Computed values

OFR2 run on bcc Mo, biaxially strained by +1.6% in the (111) plane, cell otherwise fixed finished: average DOS within approximately ±0.2 eV of the Fermi level = 0.616 states/eV per atom, mean Fermi speed = 7.793 10⁵ m/s, Drude plasma energy ħω_p averaged over directions = 8.335 eV, unscreened plasma energy in the basal plane = 8.340 eV, c-axis unscreened plasma energy = 8.324 eV, ρ_0λ averaged over transport directions = 6.303 10⁻¹⁶ Ω m² [measured: Mo (Im-3m): product of resistivity and mean free path = 6.2 10⁻¹⁶ Ω m² (film, 295 K, by Fuchs' model, Fuchs-Sondheimer fit of resistivity against thickness); unstrained Mo (Im-3m): plasma energy = 5.78 eV (from infrared Drude fit, optical)]